Simulation summary

| formula | symmetry | system | functional | remark | result | measured |
|---|---|---|---|---|---|---|
| Mg3STe2 | P3m1 | - | GGA-PBEsol | - | elastic modulus C13 29.96 GPa; elastic modulus C33 62.06 GPa; elastic modulus C44 10.46 GPa; Poisson's ratio (Voigt–Reuss–Hill average) 0.362; longitudinal sound speed in the polycrystalline material 4.100 km/s; isotropic aggregate VS 1.904 km/s | - |
| orthorhombic iodine pentafluoride | Cmc21 | at 2 GPa | rev-vdW-DF2 | - | volume 14.5 Å3/atom | IF5 (C2/c) at ambient pressure: volume 15.91 Å³/atom (diffraction) |
| monoclinic Te2SeSO8 | Cm | -1.6% uniaxial strain along [100] | r²SCAN | - | hole effective mass (harmonic mean over directions) 3.385 m0; strain energy per atom 1.405 meV/atom; tension-positive uniaxial stress -1.496 GPa | - |
| tetragonal BiIn2Se | P4/mmm | - | HSE | - | bulk modulus B0 53 GPa | - |
| ZrTe3Se | Ama2 | - | GGA-PBEsol | - | bulk modulus B0 30 GPa | - |
| tetragonal lutetium arsenate | I41/amd | - | HSE | - | volume 12.8 Å3/atom | volume 12.53 Å³/atom (diffraction) |
| orthorhombic Sn4Mn | Fmmm | - | r²SCAN | - | ΔEf 0.05 eV per atom | - |
| tetragonal PdNiSi | P4/nmm | - | SevenNet-0 (machine-learned potential) | - | polycrystalline shear modulus in the Voigt-Reuss-Hill approximation 33.72 GPa; VRH Young's modulus 95.47 GPa; elastic modulus C11 214.4 GPa; elastic modulus C12 166.2 GPa; elastic modulus C13 164.5 GPa; elastic modulus C33 301.9 GPa | - |
| trigonal PtCo3Fe2 | P-3m1 | -2.4% uniaxial strain along [0001] | GGA-PBEsol | - | mean density of states in a window of roughly ±0.2 eV centred on EF 0.987 states/eV per atom; electron spin polarization in an energy window around EF -47.24 %; largest local magnetic moment (spin contribution) 2.636 μB; strain energy per atom 9.176 meV/atom; tension-positive uniaxial stress -10.31 GPa | - |
| Mg3Si2GeP6 | C2 | - | GGA-PBEsol | doubtful | hole effective mass (harmonic mean over directions) 0.752 m0 | - |
| CsKSb3 | Fmmm | - | GGA-PBEsol | - | ΔEf -0.32 eV per atom | - |
| tetragonal CuAg4Ba2Ge3 | P-4m2 | +1.5% biaxial strain in the (001) plane | mBEEF | doubtful | mean density of states in a window of roughly ±0.2 eV centred on EF 0.400 states/eV per atom | - |